Simulation summary

optB86b-vdW predicts that PbAgCl₃ in Pm, #6 has a volume of 31.1 Å³/atom.
DFT (r2SCAN) gives AlB₄N₃P₂ in R3m, #160 a volume of 9.1 Å³/atom.
HSE06+D3(BJ) gives HfZr2S2Se2Te2 in Cm a volume of 24.8 Å³/atom.
DFT (PBEsol) gives Zr3TiO8 in P-43m (-0.8% biaxial strain in the (001) plane) a volume of 10.6 Å³/atom.
PET-MAD-S 1.6 (machine-learned potential) gives SnSi₃O₈ in Cmmm, #65 a volume of 8.8 Å³/atom.
mBEEF gives ZnRhMg in Imma, #74 a volume of 15.5 Å³/atom.
DFT (r2SCAN) predicts that Pb3MoO6 in R-3 has a volume of 16.4 Å³/atom.
DFT-LDA predicts that IrRuSc₂ in Fm3̄m, #225 has a volume of 15.5 Å³/atom.
r2SCAN+SOC predicts that AlGa₂NAs₂ in P3m1, #156 has a volume of 18.9 Å³/atom.
DFT (r2SCAN) predicts that BaZrO₃ (barium zirconate) in R3̄, #148 has a volume of 16.4 Å³/atom. When BaZrO3 (Pm-3m) is measured, the volume is 14.73 Å³/atom (diffraction).
MACE-MPA-0 (machine-learned potential) predicts that Cr4Mg in P-1 has a volume of 13.1 Å³/atom.
SevenNet-0 (machine-learned potential) gives SnAgCa₂ in Fm3̄m, #225 a volume of 27.1 Å³/atom.
PET-OMat-S (machine-learned potential) predicts that Pd₂CoRhAs₂ in P4̄m2, #115 has a volume of 15.0 Å³/atom.
DFT (PBEsol) predicts that MgCd₄STe₄ in R3m, #160 has a volume of 32.0 Å³/atom.
SevenNet-l3i5 (machine-learned potential) predicts that SnSiO₄ in Cmmm, #65 ((001) in-plane biaxial strain of -1.5%) has a volume of 10.0 Å³/atom.
HSEsol+SOC predicts that La₆AsP₃Se₂ in C2, #5 has a volume of 27.3 Å³/atom.
r2SCAN+rVV10 gives MgPb2SnTe4 in P2/m a volume of 31.6 Å³/atom.
PET-OMat-S (machine-learned potential) gives ZrAg₂KCsS₄ in P2, #3 ((010) in-plane biaxial strain of +2.4%) a volume of 30.3 Å³/atom.
TM gives BN in F-43m (+1.2% uniaxial strain along [001]) a volume of 5.9 Å³/atom. Experiment gives unstrained BN (F-43m) a volume of 5.91 Å³/atom (diffraction).
hybrid DFT (HSE06) predicts that Al₃GaAsSb₃ in P3m1, #156 has a volume of 27.7 Å³/atom.
DFT (r2SCAN) gives CuPt-ordered InAlP2 in R3m a volume of 23.0 Å³/atom.
vdW-DF3-opt2 gives HfO₂ (hafnium oxide) in Pa3̄, #205 a volume of 11.4 Å³/atom. In experiments on HfO2 (P21/c), the volume is 11.53 Å³/atom (diffraction).
PET-MAD-S 1.6 (machine-learned potential) gives vanadium aluminum carbide MAX phase in P6₃/mmc, #194 a volume of 11.8 Å³/atom.
PET-MAD-S 1.6 (machine-learned potential) predicts that NiZrGe in Pnma, #62 has a volume of 15.6 Å³/atom.